Computed values

Task: estimate the MACE-MPA-0 (machine-learned potential) result for beryllium peroxide (BeO2) (space group Pa-3).
Answer: bulk modulus K 189 GPa

Q: What does r²SCAN+D3(BJ) give for C4H6O2 (space group P21/c) (at a pressure of 3 GPa)?
A: The atomic volume is 7.2 Å³ per atom.
Experiment gives C4H6O2 (P21/c) at ambient pressure a volume of 8.96 Å³/atom (180 K, diffraction).

Task: estimate the optB88-vdW result for NaLaPb2O6 (space group P4/mmm).
Answer: atomic volume 15.4 Å³ per atom

Q: What does HSE06+D3 give for silver selenogallate (AgGaSe2) (space group Ibam)?
A: The computed energy band gap is 2.11 eV.
When AgGaSe2 (I-42d) is measured, the band gap is 1.79 eV.

Task: estimate the DFT (PBEsol) result for Hf3VO8 (space group Pm).
Answer: net spin moment 0.08 Bohr magnetons per atom

Q: What does DFT (PBEsol) give for MnNi3Ga2 (space group P-3m1) (all spins aligned parallel)?
A: The computed energy band gap is 0.00 eV.

Q: What does DFT (r2SCAN) give for Pb5Se5Te (space group C2/m)?
A: The enthalpy of formation is -0.45 eV/atom.

Q: What does rMS-RPBEl give for Ru2PtPdNi4 (space group Pmm2)?
A: The electronic density of states near the Fermi level (within about 0.2 eV) is 1.610 states/eV per atom.

Q: What does hybrid DFT (HSE06) give for CdHg3MgSe5 (space group C222)?
A: The ρ is 6.546 g/cc, the average nearest-neighbour interatomic distance is 2.626 angstrom, the a is 6.135 angstrom, the unit-cell parameter b is 30.56 angstrom and the lattice constant c is 6.133 angstrom.

Q: What does hybrid DFT (HSE06) give for GaB4P4Sb (space group Imm2) (remark: doubtful)?
A: The computed energy band gap is 0.40 eV.

Task: estimate the DFT (PBEsol) result for RbKCl2F12 (space group R-3) (+2% biaxial strain in (11-20), no Poisson relaxation) (remark: doubtful: two programs disagree under PBEsol).
Answer: conduction-band effective mass 5.43 m_0

Task: estimate the r²SCAN-L result for K2BaIrO5 (space group Immm).
Answer: electronic density of states near the Fermi level (within about 0.2 eV) 0.774 states/eV per atom

Task: estimate the PET-OMAD-S (machine-learned potential) result for Nb4Ga3 (space group P6/mmm).
Answer: lowest optical phonon frequency at Γ (imaginary shown as negative) 101.5 cm-1

Q: What does SCAN+rVV10 give for SrMnSb2 (space group P4/nmm) (+0.75% (001) biaxial strain)?
A: The net spin moment is 0.00 Bohr magnetons per atom.

Task: estimate the DFT (r2SCAN) result for ZrAuF6 (space group Fm-3m).
Answer: electronic density of states near the Fermi level (within about 0.2 eV) 0.761 states/eV per atom

Task: estimate the rVV10 result for C10H8ClN3 (space group P-1).
Answer: atomic volume 10.1 Å³ per atom
As measured, it has a volume of 10.36 Å³/atom (100 K, diffraction).